Compound, Space group, System, Method, Remark, Atomic volume [Å^3/atom], measured
MnO2, No. 102, under biaxial strain of +1.5% in the (001) plane, PET-OMat-S (machine-learned potential), -, 10.0, unstrained MnO2 (P42/mnm): volume = 9.25 Å³/atom (diffraction)
MoP, Fm-3m, -, GGA-PBEsol, -, 14.7, MoP (P-6m2): volume = 14.35 Å³/atom (diffraction)
cubic perovskite BaRuO3, Pm-3m, -, GGA-PBEsol, -, 12.5, BaRuO3 (R-3m): volume = 13.78 Å³/atom (diffraction)
Cr3Si-type Mo3Si, -, -, r²SCAN, -, 14.6, volume = 14.58 Å³/atom (diffraction)
Ga4FeMnO8, No. 216, -, GGA-PBEsol, not the ground state, 10.6, -
vacancy-ordered double perovskite K2PtBr6, Fm-3m, -, PET-OMat-S (machine-learned potential), -, 32.7, volume = 30.80 Å³/atom (diffraction)
Hf2NbO6, P-3m1, -1.2% uniaxial strain along [0001], MACE-MPA-0 (machine-learned potential), -, 10.8, -
rock-salt VN, No. 225, -, RPBE, -, 8.9, volume = 8.79 Å³/atom (diffraction)
Pb2HgH6, I4/mmm, -, r²SCAN, -, 12.6, -
BiNaS2, No. 166, under biaxial strain of -1.6% in the (0001) plane, GGA-PBEsol, -, 23.0, -
ordered Hg0.2Zn0.8S, No. 160, -, GGA-PBEsol, -, 20.4, -
MoNb, No. 221, -, MACE-MPA-0 (machine-learned potential), -, 16.9, -
TiSnSr2O6, No. 87, -, r²SCAN, -, 12.6, -
VTiTa2C4, No. 10, -, PET-OMAD-S (machine-learned potential), -, 10.2, -
GaB3As4, No. 160, -, GFN1-xTB (tight binding), -, 15.5, -
Sc2Cs2SO3, No. 166, -, PW91, -, 27.7, -